First-principles data

crystal & space group & case & functional & remark & result & lab value \\
\hline
Ga$_2$FeMoGe$_2$ & No. 115 & - & LDA & - & volume 15.2 Å³/atom & - \\
RuGe & F-43m & - & GW (G0W0@PBE) & - & calculated E$_{gap}$ 0.36 eV & RuGe (B20 cubic, P213): band gap 0.15 eV (ceramic, electrical resistivity) \\
MgHgSe$_2$ & No. 156 & - & PBEsol & doubtful: the gap is so narrow that the bands may be inverted & average electron effective mass 0.04 m_e & - \\
Ga4PAs3 & R3m & - & r2SCAN & doubtful: it includes the strain energy of another functional's geometry & heat of formation -0.46 eV atom⁻¹ & - \\
germanium dioxide (GeO$_2$) & No. 194 & - & PET-OMat-S (machine-learned potential) & - & volume 21.2 Å³/atom & GeO2 (P42/mnm): volume 9.20 Å³/atom (diffraction) \\
PtVS$_2$Se$_2$ & No. 164 & - & r2SCAN+rVV10 & - & DOS near E$_F$ (about ±0.2 eV) 0.499 states/eV per atom; spin polarization near the Fermi level 72.51 %; largest on-site spin moment 1.518 μB & - \\
indium monoselenide (InSe) & - & atomically thin sheet, strained +2% along both in-plane axes & PET-MAD-S 1.6 (machine-learned potential) & - & E$_{strained}$ − E$_{unstrained}$ 5.765 meV/atom; mean in-plane 2D stress (positive = tensile) 1.256 N/m & - \\
PbGe$_3$ & No. 187 & cell parameters taken from SnGe$_3$ & MACE-MPA-0 (machine-learned potential) & - & lowest optical-branch frequency at the BZ center (negative for an imaginary mode) 19.04 cm⁻¹ & - \\
ZnCr$_4$SiC$_2$ & No. 187 & - & r2SCAN & - & calculated E$_{gap}$ 0.00 eV & - \\
FeZrRbAs$_2$ & No. 119 & ferromagnetic & PBE & doubtful: it includes the strain energy of another functional's geometry & heat of formation -0.57 eV atom⁻¹ & - \\
lithium nickel silicate (Li$_2$NiSiO$_4$) & No. 42 & - & MS2 & - & calculated E$_{gap}$ 1.86 eV & - \\
IrPbPAs & No. 156 & (0001) plane strained biaxially by -1% & r2SCAN & - & volume 24.7 Å³/atom & - \\